K₃PtO₄ (space group P4/mmm); DFT-r2SCAN; volume per atom: 17.6 Å3/atom
In₄Hf₃O₁₂ (space group P-1); DFT-HSE06; volume per atom: 12.3 Å3/atom
Cu11Hg4Ge5Te20 (space group I-42m); DFT-r2SCAN; volume per atom: 28.1 Å3/atom
Ag₆Mo₂O₉ (space group R-3m); DFT-r2SCAN; volume per atom: 15.1 Å3/atom
KBeSiH₅ (space group C2/m); DFT-r2SCAN; volume per atom: 15.1 Å3/atom
orthorhombic Y₂Mo₃O₁₂ (space group Pbcn); DFT-PBEsol; volume per atom: 20.9 Å3/atom [experiment: Y2Mo3O12 (P-421m): volume = 16.54 Å³/atom (293 K, diffraction)]
Ag₈In₈SbTe₇S₇I (space group P1); HSEsol; volume per atom: 28.8 Å3/atom
Zr3As (space group Cmcm); DFT-r2SCAN; volume per atom: 21.0 Å3/atom
B₂O₃ (space group Pbcn); PBE0; volume per atom: 7.5 Å3/atom [experiment: B2O3 (P3121): volume = 9.05 Å³/atom (diffraction)]
Nb₃C₂HS (space group P-3m1); DFT-r2SCAN; volume per atom: 12.3 Å3/atom
Ta₃Pd₆Hg₂ (space group Pmmn); r2SCAN+rVV10; volume per atom: 16.6 Å3/atom
LiBe₂BO₄ (space group Pc); DFT-r2SCAN; volume per atom: 7.0 Å3/atom
In₂W₆N₉ (space group P-62m); DFT-r2SCAN; volume per atom: 14.0 Å3/atom
InAl₄N₅ (space group Cc); DFT-HSE06; volume per atom: 11.2 Å3/atom
LiTa₃Ru₄ (space group I4/mmm); DFT-r2SCAN; volume per atom: 14.9 Å3/atom
TiTa₃Hg (space group P4/nmm); DFT-r2SCAN; volume per atom: 18.3 Å3/atom